Calculated properties

wurtzite silicon carbide, uniaxial strain ε = -4.5% along [0001]; PBEsol on HSE06 bands + SOC (remark: doubtful); μ_n (⊥ stress, avg., 300 K): 802.6 cm²/Vs; directionally averaged hole mobility at 300 K: 461.8 cm²/Vs; mean transverse hole mobility μ_h (⊥ loading axis, T = 300 K): 268.2 cm²/Vs; vs experimental value: SiC (4H): hole mobility 120 cm²/(V s) (298 K, low field, doping below 1e15 cm-3); unstrained SiC (4-layer polytype, P63mc): electron mobility 900 cm²/(V s) (300 K, handbook's upper value for pure samples)
tetragonal Au2InZn3 (P-4m2), with the lattice vectors of Au2InAl3; r²SCAN; ρ(300 K): 11.3 micro-ohm cm
monoclinic TiNbWN3 (Cm); LDA (remark: doubtful: it includes the strain energy of another functional's geometry); enthalpy of formation: -1.72 eV atom⁻¹
YGe3 (Cmcm), -1% uniaxial strain along [010]; r²SCAN (remark: without LO-TO splitting); ω_max(Γ): 262 cm^-1
tetragonal Sr2Mn2OTe2F2 (I4/mmm), under uniaxial strain of -1.5% in the [110] direction, other dimensions fixed; HSE06; calculated minimum vertical band gap: 2.704 eV; max. atomic spin moment m_s: 4.244 μ_B; strain energy per atom: 1.825 meV per atom; stress along the uniaxial loading direction (positive for tension): -1.948 GPa
orthorhombic CrAl2Ga2 (Fmmm); r²SCAN; enthalpy of formation: -0.04 eV atom⁻¹
monoclinic Pb3Ge2HgTe6 (C2/m); MACE-MPA-0 (machine-learned potential); incompressibility: 38 GPa
monoclinic Y2ScCuAg2O6 (C2); r²SCAN; average volume per atom: 15.2 Å3/atom
cubic LiTiPtAl (F-43m); PET-OMat-S (machine-learned potential); enthalpy of formation: -0.86 eV atom⁻¹
orthorhombic calcium peroxide (Immm), external pressure of 5 GPa; PBEsol (remark: without LO-TO splitting); ω_max(Γ): 928 cm^-1
WNbMo4 (P-3m1); r2SCAN+rVV10; near-Fermi-level density of states (DOS, window half-width ≈ 0.2 eV): 0.490 states/eV per atom
tetragonal CaZn3O4 (P-4m2); rigid-ion Morse (force field) (remark: without LO-TO splitting); ω_max(Γ): 640 cm^-1
tetragonal Ga2AlSb3 (I-4m2); r²SCAN (remark: without LO-TO splitting); ω_max(Γ): 334 cm^-1
tetragonal Lu5Co4Cu (P4/mmm); HSE06; magnetic moment: 0.29 μB per atom
Cd6TeS5 (P1); TASK; calculated band gap: 1.42 eV
orthorhombic MoW2H3 (Cmcm); PBEsol; longitudinal sound speed in the polycrystalline material: 5.962 km/s; S-wave velocity of the polycrystalline material: 3.374 km/s; θ_D from elastic constants: 543.9 K
Fr2AgInCl6 (Fm-3m); PBEsol; electron band mass: 0.26 mₑ
BaZnInGa2 (Imm2); MACE-MPA-0 (machine-learned potential); min. optical phonon freq. at Γ (imag. as negative): 58.49 cm^-1
cubic MgRhPdGa (F-43m); HSE12s; average volume per atom: 14.2 Å3/atom
tetragonal MoRu (P4/nmm); r²SCAN; density ρ: 10.94 g/cm³; mean nearest-neighbour distance: 2.560 Å; a-axis lattice constant: 3.162 Å; lattice parameter c: 5.984 Å; avg. NN distance at the Mo site (8 neighbors): 2.680 Å
orthorhombic SrCa2SiCl2 (Immm); HSE06; average volume per atom: 28.6 Å3/atom
orthorhombic Cu2ZnSiS2Se2 (Fmm2); PBEsol; hole effective mass (harmonic mean over directions): 0.339 mₑ; G_H: 33.41 GPa; Young's modulus (Voigt–Reuss–Hill average): 88.23 GPa; ν_H: 0.321; longitudinal sound speed in the polycrystalline material: 5.125 km/s
monoclinic ordered Sc0.25In0.25Al0.5N (C2/m); mBJ; calculated band gap: 2.78 eV
orthorhombic ordered In0.4Ga0.6As (Imm2); r²SCAN; a-axis lattice constant: 4.127 Å; length of lattice vector b: 20.72 Å; lattice parameter c: 5.831 Å; density ρ: 5.418 g/cm³; mean nearest-neighbour distance: 2.486 Å